Crystal & Symmetry & Case & Theory & Remark & Result & expt. \\
\hline
TeSe$_2$ & C2 & - & r²SCAN+D3(BJ) & doubtful & lattice parameter along the a axis 7.635 Å & - \\
LiSnAs & R-3m & -1% biaxial strain in the (10-10) plane & r²SCAN & - & lattice parameter along the a axis 4.223 Å; lattice constant c 25.81 Å; density 5.055 g/cm^3; ⟨d$_{NN}$⟩ 2.671 Å; min. Li–1NN distance 2.611 Å; maximum distance from Li to its first-shell neighbors 2.953 Å & - \\
VNbCSn & P$\bar{6}$m2 & - & r²SCAN & - & lattice parameter along the a axis 3.173 Å; lattice constant c 13.43 Å; density 7.788 g/cm^3; ⟨d$_{NN}$⟩ 2.310 Å & - \\
Mg2CdI6 & C2/m & - & HSE06+D3 & - & lattice parameter along the a axis 18.65 Å; length of lattice vector b 4.194 Å; lattice constant c 8.617 Å; density 4.711 g/cm^3; ⟨d$_{NN}$⟩ 2.926 Å; ∠(a, c) of the conventional cell 105.2 ° & - \\
HgLi$_2$SiSe$_4$ & I$\bar{4}$2m & - & r²SCAN & - & lattice parameter along the a axis 5.771 Å; lattice constant c 11.53 Å; density 4.830 g/cm^3; ⟨d$_{NN}$⟩ 2.394 Å; mean bond length at the Li site for 4-fold coordination 2.522 Å & - \\
AlGa$_2$N$_2$P & Cm & - & GGA-PBEsol & - & lattice parameter along the a axis 11.21 Å; length of lattice vector b 3.366 Å; lattice constant c 4.737 Å; density 4.595 g/cm^3; ⟨d$_{NN}$⟩ 1.997 Å; ∠(a, c) of the conventional cell 114.3 ° & - \\
TeO$_3$ (tellurium trioxide) & R$\bar{3}$c & -1.5% uniaxial deformation along [0001] & r²SCAN & - & lattice parameter along the a axis 4.969 Å; lattice constant c 12.87 Å; density 6.360 g/cm^3; ⟨d$_{NN}$⟩ 1.911 Å; min. Te–1NN distance 1.911 Å; maximum distance from Te to its first-shell neighbors 1.911 Å & unstrained TeO3 (R-3c): a = 4.896, c = 13.022 Å (diffraction), density 5.1 g/cm³ \\
CdIn$_2$F$_4$ & I4/mmm & +1.2% biaxial strain parallel to (001) & r²SCAN+rVV10 & - & lattice parameter along the a axis 3.885 Å; lattice constant c 15.20 Å; density 6.053 g/cm^3; ⟨d$_{NN}$⟩ 2.366 Å; min. In–1NN distance 2.396 Å; maximum distance from In to its first-shell neighbors 2.396 Å & - \\
Zn$_2$AuHf & F$\bar{4}$3m & - & r²SCAN & - & lattice parameter along the a axis 6.431 Å; density 12.64 g/cm^3; ⟨d$_{NN}$⟩ 2.785 Å & - \\
MoO$_2$ (molybdenum dioxide) & Fm$\bar{3}$m & - & r²SCAN & - & lattice parameter along the a axis 4.924 Å; density 7.119 g/cm^3; ⟨d$_{NN}$⟩ 2.132 Å; mean bond length at the Mo site for 8-fold coordination 2.132 Å & MoO2 (distorted rutile, P21/c): density 6.47 g/cm³ \\
NbCuO$_3$ & C2/m & +1.5% biaxial strain parallel to (100) & r²SCAN & - & lattice parameter along the a axis 9.487 Å; length of lattice vector b 8.678 Å; lattice constant c 6.846 Å; density 4.820 g/cm^3; ⟨d$_{NN}$⟩ 1.840 Å; min. O–1NN distance 1.789 Å & NbCuO3 (C2/m): a = 9.499, b = 8.439, c = 6.768 Å (powder X-ray diffraction, on the paper's own axes) \\
InGaP2 & P3m1 & - & GGA-PBEsol & - & lattice parameter along the a axis 3.986 Å; lattice constant c 6.594 Å; density 4.511 g/cm^3; ⟨d$_{NN}$⟩ 2.405 Å; min. In–1NN distance 2.493 Å; maximum distance from In to its first-shell neighbors 2.545 Å & - \\
CdZnSSe & R3m & -1.5% uniaxial strain along [0001] & r²SCAN & - & lattice parameter along the a axis 4.065 Å; lattice constant c 20.00 Å; density 5.026 g/cm^3; ⟨d$_{NN}$⟩ 2.451 Å; min. Se–1NN distance 2.426 Å; maximum distance from Se to its first-shell neighbors 2.588 Å & - \\
In6P3As2Sb & P-4m2 & - & r²SCAN & - & lattice parameter along the a axis 4.302 Å; lattice constant c 18.22 Å; density 5.187 g/cm^3; ⟨d$_{NN}$⟩ 2.610 Å & - \\
RbH$_2$SI & Pmma & - & r²SCAN & - & lattice parameter along the a axis 10.02 Å; length of lattice vector b 5.206 Å; lattice constant c 6.381 Å; density 2.459 g/cm^3; ⟨d$_{NN}$⟩ 2.077 Å & - \\
Sn$_2$CaS$_3$ & I4/mmm & - & GGA-PBEsol & - & lattice parameter along the a axis 4.040 Å; lattice constant c 17.22 Å; density 4.417 g/cm^3; ⟨d$_{NN}$⟩ 2.827 Å; min. Ca–1NN distance 2.817 Å; maximum distance from Ca to its first-shell neighbors 2.857 Å & - \\
Cs2KRbPt2C4 & Cm & - & HSE & - & lattice parameter along the a axis 14.17 Å; length of lattice vector b 5.535 Å; lattice constant c 9.589 Å; density 4.966 g/cm^3; ⟨d$_{NN}$⟩ 2.192 Å; ∠(a, c) of the conventional cell 132.6 ° & - \\
BaGeAs2O8 & C2/m & +0.5% biaxial strain in the (001) plane & HSE & - & lattice parameter along the a axis 8.224 Å; length of lattice vector b 5.343 Å; lattice constant c 7.819 Å; density 4.728 g/cm^3; out-of-plane strain normal to (001) -0.251 % & - \\
rock-salt TiN & Fm-3m & +1.2% biaxial strain in the (111) plane & r²SCAN & - & lattice parameter along the a axis 4.256 Å; density 5.333 g/cm^3; ⟨d$_{NN}$⟩ 2.128 Å; min. Ti–1NN distance 2.128 Å; maximum distance from Ti to its first-shell neighbors 2.128 Å; out-of-plane strain normal to (111) -0.769 % & unstrained TiN (Fm-3m): a = 4.241 Å (powder, diffraction database), density 5.43 g/cm³ (theoretical (fully dense) value) \\
Nb$_2$Li$_2$Se$_3$S & P3m1 & - & HSE & - & lattice parameter along the a axis 3.452 Å; lattice constant c 13.40 Å; density 5.630 g/cm^3; ⟨d$_{NN}$⟩ 2.574 Å & - \\
CaMgS2 & R-3m & - & r²SCAN & - & lattice parameter along the a axis 3.854 Å; lattice constant c 18.88 Å; density 2.635 g/cm^3; ⟨d$_{NN}$⟩ 2.688 Å & - \\
ilmenite-type MgGeO3 & R-3 & -0.5% uniaxial strain along [0001] & r²SCAN & - & lattice parameter along the a axis 4.949 Å; lattice constant c 13.66 Å; density 4.983 g/cm^3; ⟨d$_{NN}$⟩ 1.896 Å; min. Mg–1NN distance 2.015 Å; maximum distance from Mg to its first-shell neighbors 2.163 Å & MgGeO3 (ilmenite type, R-3): a = 4.933, c = 13.734 Å (high-pressure phase); unstrained MgGeO3 (ilmenite, R-3): density 4.97 g/cm³ \\
BaAuAl6 & P4/mmm & - & r²SCAN & - & lattice parameter along the a axis 4.459 Å; lattice constant c 8.516 Å; density 4.866 g/cm^3; ⟨d$_{NN}$⟩ 2.745 Å & - \\
Pt$_2$BaAs$_2$ & I4/mmm & - & r²SCAN & - & lattice parameter along the a axis 4.716 Å; lattice constant c 9.833 Å; density 10.29 g/cm^3; ⟨d$_{NN}$⟩ 2.713 Å & - \\
TiAg$_2$BeS$_4$ & I$\bar{4}$2m & - & r²SCAN & - & lattice parameter along the a axis 5.267 Å; lattice constant c 11.66 Å; density 4.115 g/cm^3; ⟨d$_{NN}$⟩ 2.258 Å & - \\
ScSeF & C2/m & +1.5% biaxial strain parallel to (001) & HSE06+D3 & - & lattice parameter along the a axis 9.540 Å; length of lattice vector b 3.794 Å; lattice constant c 6.344 Å; density 4.359 g/cm^3; ⟨d$_{NN}$⟩ 2.333 Å; min. F–1NN distance 2.182 Å & - \\
Bi$_2$MgBa$_2$ & Cmc2$_1$ & - & r²SCAN & - & lattice parameter along the a axis 5.013 Å; length of lattice vector b 18.75 Å; lattice constant c 8.641 Å; density 5.863 g/cm^3; ⟨d$_{NN}$⟩ 3.201 Å; mean bond length at the Mg site for 4-fold coordination 3.049 Å & - \\
AlMgCa & Imma & - & r²SCAN & - & lattice parameter along the a axis 5.906 Å; length of lattice vector b 5.953 Å; lattice constant c 8.293 Å; density 2.081 g/cm^3; ⟨d$_{NN}$⟩ 3.102 Å & - \\
V$_2$O$_5$ (vanadium(V) oxide) & P$\bar{1}$ & - & r²SCAN & - & lattice parameter along the a axis 4.330 Å; length of lattice vector b 6.520 Å; lattice constant c 6.667 Å; density 3.319 g/cm^3; ⟨d$_{NN}$⟩ 1.664 Å; min. O–1NN distance 1.575 Å & V2O5 (α, Pmmn): density 3.4 g/cm³ \\
ZnHgMgTe$_3$ & Imm2 & - & HSE & - & lattice parameter along the a axis 4.507 Å; length of lattice vector b 4.520 Å; lattice constant c 19.22 Å; density 5.708 g/cm^3; ⟨d$_{NN}$⟩ 2.743 Å; mean bond length at the Hg site for 4-fold coordination 2.827 Å & - \\
Cu$_2$ZnSiS$_4$ (copper zinc silicon sulfide) & Pc & -0.75% biaxial strain parallel to (001) & r²SCAN & - & lattice parameter along the a axis 6.066 Å; length of lattice vector b 6.321 Å; lattice constant c 9.581 Å; density 4.072 g/cm^3; ⟨d$_{NN}$⟩ 2.196 Å; min. Si–1NN distance 2.139 Å & Cu2ZnSiS4 (Pc): a = 6.134 Å (synchrotron powder X-ray diffraction, on the paper's own axes); unstrained Cu2ZnSiS4 (β, orthorhombic): density 3.981 g/cm³ (180 K, X-ray density) \\
Sn$_3$Ge$_4$C & P3m1 & - & r²SCAN & - & lattice parameter along the a axis 4.049 Å; lattice constant c 13.52 Å; density 5.696 g/cm^3; ⟨d$_{NN}$⟩ 2.388 Å; min. C–1NN distance 2.014 Å; maximum distance from C to its first-shell neighbors 2.014 Å & - \\